Computed values

GGA-PBEsol gives TaVRh2 in P4/mmm a volume of 14.3 Å³/atom.
GGA-PBE gives Rh a volume of 14.1 Å³/atom. In experiments on Rh (Fm-3m), the volume is 13.75 Å³/atom (diffraction).
EAM (force field) predicts that Co<sub>3</sub>Fe in Pmm2 (-1% biaxial strain in the (010) plane) has a volume of 11.0 Å³/atom.
PET-MAD-S 1.6 (machine-learned potential) predicts that Cd<sub>5</sub>S<sub>4</sub>Se in I-4m2 has a volume of 26.0 Å³/atom.
rigid-ion Morse (force field) predicts that Ti<sub>2</sub>SrCaO<sub>6</sub> in Pmm2 (+1.5% uniaxial strain along [100]) (remark: doubtful) has a volume of 11.8 Å³/atom.
MACE-MPA-0 (machine-learned potential) predicts that fluorite-type Ga<sub>2</sub>Au has a volume of 19.9 Å³/atom. Measurements on it find a volume of 18.57 Å³/atom (diffraction).
rigid-ion Morse (force field) gives SnTiSr<sub>2</sub>O<sub>6</sub> in Fm-3m (+2% uniaxial strain along [110]) a volume of 12.9 Å³/atom.
MACE-MPA-0 (machine-learned potential) gives AlMo<sub>2</sub>Ru in Fm-3m a volume of 15.1 Å³/atom.
GGA-PBEsol predicts that AlGaN<sub>2</sub> in Pmmn has a volume of 8.9 Å³/atom.
PET-OMAD-S (machine-learned potential) gives SnIn<sub>3</sub>Ag<sub>3</sub>Sb in Pm (-2.4% biaxial strain in the (010) plane) a volume of 22.4 Å³/atom.
SevenNet-l3i5+D3(BJ) (machine-learned potential) gives Sb<sub>2</sub>Se<sub>3</sub> in C2/m a volume of 26.0 Å³/atom. In experiments on Sb2Se3 (Pnma), the volume is 26.92 Å³/atom (diffraction).
GGA-PBEsol predicts that c-BP has a volume of 11.6 Å³/atom. Measurements on it find a volume of 11.77 Å³/atom (diffraction).